Formula; Symmetry; System; Functional; Remark; Theoretical energy gap [eV]; measured
O6Si2Ti; C222, no. 21; -; RPBE; -; 4.05; -
CsH2Na; R-3m, no. 166; -; DFT-PBE; -; 2.18; -
O5SnW; Pmn21, no. 31; under biaxial strain of -3% in the (010) plane; PBE0@PBE; -; 3.48; -
C2V; P6/mmm, no. 191; keeping the VB2 lattice; DFT-r2SCAN; -; 0.00; -
BaFe2S3; Cmcm, no. 63; -; PW91; -; 0.00; band gap = 0.16 eV (Arrhenius fit of resistivity)
cubic O3SrTi; -; at 6 GPa; PW91; -; 1.88; O3SrTi (Pm-3m) at ambient pressure: band gap = 3.2 eV (powder, photoelectrochemical photocurrent spectrum)
AgNaSc2Se2Te2; P4/mmm, no. 123; [110]–[001] shear strain: +5.4%; PBE+rVV10L; -; 0.00; -
In6S2SeTe3; -; freestanding sheet; DFT-PBE; -; 1.28; -
Ba2MnO6Ti; P4/mmm, no. 123; -; DFT-r2SCAN; not the ground state; 0.00; -
3R-Se2W; R3m, no. 160; -; LDA (VWN); -; 0.85; Se2W (phase not stated): band gap = 1.2 eV (layer-type structure)
AsLi2Na; Fm-3m, no. 225; -; HSE06+D3(BJ); -; 1.83; -
vacancy-ordered double perovskite Cl6Cs2Sn; -; -; DFT-HSE06; -; 3.98; optical gap = 4.89 eV (powder, diffuse reflectance)
W2SSe3; P3m1; -; HSE06@PBE; -; 1.22; -
AlAs4GaIn2; R3m, no. 160; -; B3LYP; -; 0.93; -
Br6Cs2PbZn; I4/m, no. 87; -; DFT-PBE; -; 1.81; -
CuInO6Sn2; R3, no. 146; -; DFT (LDA); -; 0.00; -
rock-salt PbSe; Fm-3m, no. 225; -; r2SCAN+rVV10; -; 0.58; band gap = 0.26 eV (halite, 298 K)
AlBGa2P4; Pm, no. 6; -; HSE06@PBE; -; 1.47; -
AlAsGaP; Pmm2, no. 25; -2.4% [010] uniaxial strain; GW (G0W0 from PBE); -; 1.56; -
Al3AsIn3Sb5; Pmm2, no. 25; under biaxial strain of -1% in the (001) plane; DFT (LDA); -; 0.24; -
Ge4Li9; P63/mmc, no. 194; [1-100]–[11-20] shear strain: +1.12%; DFT-PBEsol; -; 0.00; -
Al5GaSb6; Pm, no. 6; -; DFT-PBEsol; -; 0.81; -
WCr3O12; Pm; -; DFT-HSE06; -; 2.30; -
S3TeW2; P3m1, no. 156; +1% [1-100] uniaxial strain; DFT (LDA); -; 0.36; -